Simulation summary

When C4 Ge1 Pb1 Si3 Sn1 (P1, no. 1) is calculated with r2SCAN meta-GGA, the volume is 14.6 Å³/atom.
When As6 Cd2 Ge3 Mg1 (C2, no. 5) is calculated with HSE06 hybrid DFT, the volume is 25.1 Å³/atom.
We ran HISS on Ta4Au (I4/m) and found that its volume is 17.8 Å³/atom.
When Cs3RbAu2P2 (Pm) (-1.5% biaxial strain in the (001) plane) is calculated with GGA-PBEsol, the volume is 32.3 Å³/atom.
We ran HSE06+D3(BJ) on P2 Te5 (C2/m, no. 12) and found that its volume is 26.5 Å³/atom.
We ran r2SCAN+D3(BJ)-ATM on La2YF3Br6 (C2/m) and found that its volume is 30.7 Å³/atom.
We ran HSE06 hybrid DFT on Co1 Pt1 (Pmma, no. 51) (remark: not the ground state) and found that its volume is 14.2 Å³/atom. Experiment gives Co1 Pt1 (P4/mmm) a volume of 13.34 Å³/atom (diffraction).
We ran HSE12 on Lu (P63/mmc) and found that its volume is 30.9 Å³/atom. Measurements on it find a volume of 29.69 Å³/atom (diffraction).
We ran r2SCAN+D3(BJ) on Ac1 K2 La1 Te4 (P2/m, no. 10) and found that its volume is 39.6 Å³/atom.
When Mg2 Sc1 Sn1 (P4/mmm, no. 123) (under 2 GPa pressure) is calculated with LAK, the volume is 21.5 Å³/atom.
When Cr2 In1 S3 Sc6 (C2/m, no. 12) is calculated with GGA-PBEsol (remark: not the ground state), the volume is 19.3 Å³/atom.
When Ca1 Cu2 Ge1 Si1 (I4mm, no. 107) is calculated with GGA-PBEsol, the volume is 16.3 Å³/atom.
When ordered Cd0.5Zn0.5SiSb0.5P1.5 (P1, no. 1) (under 2 GPa pressure) is calculated with GGA-PBEsol, the volume is 21.1 Å³/atom.
We ran r2SCAN meta-GGA on Rb2NaLiBr4 (P4mm) and found that its volume is 33.8 Å³/atom.
When MgSn2ZnTe4 (C2/m) is calculated with GGA-PBEsol, the volume is 27.6 Å³/atom.
When N2 Pb1 Sr1 (I-42d, no. 122) is calculated with WC, the volume is 18.4 Å³/atom.
We ran SevenNet-l3i5 (machine-learned potential) on ordered Sr2.5Ca0.5MgAg2 (I4/mmm, no. 139) and found that its volume is 32.3 Å³/atom.
We ran HSE06 hybrid DFT on TlGa2AlAs4 (I-42m) and found that its volume is 24.6 Å³/atom.
When Bi2 Br1 S4 Tm1 (P4/mmm, no. 123) is calculated with GGA-PBEsol, the volume is 25.2 Å³/atom.
We ran GGA-PBEsol on In1 N3 Sc2 (P-3m1, no. 164) (-0.5% axial strain in the [0001] direction) and found that its volume is 11.6 Å³/atom.
When ordered Bi2Se0.5Te2.5 (R-3m, no. 166) (-1.6% axial strain in the [1-100] direction) is calculated with r2SCAN+rVV10, the volume is 33.8 Å³/atom.
When Al1 Ir1 Mo4 Nb2 (Pm, no. 6) is calculated with GGA-PBEsol, the volume is 15.6 Å³/atom.
When C1 Ge2 Si1 Sn4 (Amm2, no. 38) (+1.6% axial strain in the [100] direction) is calculated with GGA-PBEsol, the volume is 24.9 Å³/atom.
When γ-Nb4N3 is calculated with HSE06 hybrid DFT, the volume is 11.7 Å³/atom.